Calculated properties

Within optB88-vdW, GaNi4Y (Cmmm) is found to have a density of states within about 0.2 eV of the Fermi level of 0.556 states/eV per atom.
Sr2SSe (R3m) was studied in r²SCAN, where its formation energy equals -2.3 eV per atom.
Within LAK, Ti2Pt2PbSi (P-4m2) is found to have a formation energy of -0.7 eV per atom.
Measurements on BaO3Sn (Pm-3m) find a volume of 13.87 Å³/atom (diffraction). BaO3Sn (Imma) was studied in MACE-MPA-0 (machine-learned potential), where its volume equals 15 Å³ per atom.
GaGeSi2 (R3m) was studied in r2SCAN+SOC, where its calculated band gap equals 0.0 eV.
As measured, ScF3 (Pm-3m) has a refractive index of 1.401 (at 589 nm). Within r²SCAN, ScF3 (P-3m1) is found to have a mean electronic relative permittivity of 2.634, a long-wavelength refractive index (mean over directions) of 1.623 and a birefringence (extraordinary less ordinary index) of 0.006.
Within rev-vdW-DF2, AuSn2 (Pnnm) is found to have a density of states within about 0.2 eV of the Fermi level of 0.361 states/eV per atom.
Within optB88-vdW, Sc2NiPd (P4/mmm) (remark: doubtful) is found to have a density of states within about 0.2 eV of the Fermi level of 0.635 states/eV per atom.
As measured, unstrained Pt2Si (I4/mmm) has a volume of 15.49 Å³/atom (diffraction). Within GGA-PBEsol, Pt2Si (I4/mmm) (-2% uniaxial strain along [001]) is found to have a volume of 15 Å³ per atom.
Pb2Se3 (R-3m) was studied in vdW-DF-cx, where its calculated band gap equals 0.0 eV.
W2Co6AlCu3 (I4mm) was studied in GGA-PBEsol, where its magnetic moment equals 0.3 μB per atom.
Within GGA-PBEsol, As3Ga4Sb (R3m) (remark: without LO-TO splitting) is found to have a highest zone-center phonon of 259 cm⁻¹.
Cs3Rb5Te4 (Pm) was studied in HISS+SOC, where its calculated band gap equals 2.5 eV.
RbSe (Immm) was studied in DFT-LDA, where its calculated band gap equals 1.0 eV.
AgZn2Zr (P4/mmm) was studied in GGA-PBEsol (remark: without LO-TO splitting), where its highest zone-center phonon equals 207 cm⁻¹.
Mg4N6NbTa (Cm) (+1.6% biaxial strain in the (100) plane) was studied in PET-OMAD-S (machine-learned potential), where its energy relative to the unstrained cell equals 3.659 meV/atom and its mean in-plane stress, positive in tension equals 2.782 GPa.
Cd2Cl7Rb3 (I4/mmm) was studied in HISS+SOC, where its lowest optical phonon at the zone centre (negative if imaginary) equals 27.57 cm⁻¹.
Within GGA-PBEsol, Al9CuMo2 (P312) is found to have an elastic constant C33 of 246.4 GPa, an elastic constant C44 of 87.01 GPa and a Poisson's ratio (Hill average) of 0.364.
CdPbSe2 (R3m) was studied in DFT-LDA, where its hole mass (harmonic mean over directions) equals 0.683 m_e, its shear modulus (Hill average) equals 11.74 GPa, its Young's modulus (Hill average) equals 32.24 GPa, its elastic constant C11 equals 56.62 GPa and its elastic constant C12 equals 34.16 GPa.
Al4AsN2P (P3m1) was studied in GGA-PBEsol (remark: without LO-TO splitting), where its highest zone-center phonon equals 704 cm⁻¹.
Measurements on Ag2Se (P212121) find a formation enthalpy of -43 kJ/mol (298 K, thermochemical tables). Within GGA-PBEsol, Ag2Se (P2_12_12_1) is found to have a formation energy of 0.0 eV per atom.
AgAuPtY (I-4m2) (+1% uniaxial strain along [001], other dimensions held) was studied in r2SCAN+rVV10, where its density of states within about 0.2 eV of the Fermi level equals 0.386 states/eV per atom, its mean Fermi velocity equals 5.641 10⁵ m/s, its energy relative to the unstrained cell equals 1.140 meV/atom and its uniaxial stress, positive in tension equals 1.994 GPa.
Al3La2Zn (R-3m) was studied in PET-MAD-S 1.6 (machine-learned potential) (remark: without LO-TO splitting), where its highest zone-center phonon equals 265 cm⁻¹.
Within r²SCAN, N4Nb2TiZr (Pmmm) (on the lattice of ZrTiV2N4) is found to have a mean distance to the nearest neighbour of 2.109 Å and a mean distance from the Nb site to its 6 nearest neighbours of 2.143 Å.
Cd5S2Te3 (I-4m2) was studied in HISS, where its calculated band gap equals 1.8 eV.
Within RS-DDH, InN8Sc6Y (R3m) is found to have a calculated smallest direct gap of 1.842 eV.
Within SCAN, BaCaSi4 (C222_1) (remark: doubtful: it includes the strain energy of another functional's geometry) is found to have an energy of mixing from BaSi2 and CaSi2 in the P4332 structure of 12.17 meV/atom.
Na2LiRhH6 (P-3m1) was studied in r2SCAN+D3(BJ)-ATM, where its calculated band gap equals 3.3 eV.
In experiments on Ga (Cmcm) at ambient pressure, the volume is 18.68 Å³/atom (257 K, diffraction). Ga (R-3m) (at 1 GPa) was studied in r²SCAN, where its volume equals 21 Å³ per atom.
Within GGA-PBEsol, Al2BGa2P5 (R3m) is found to have a formation energy of -0.3 eV per atom.
HfO4Pt (I4_1md) was studied in SevenNet-l3i5+D3(BJ) (machine-learned potential), where its volume equals 12 Å³ per atom.
Al2CTi6 (P-62m) was studied in HSE12s, where its calculated band gap equals 0.0 eV.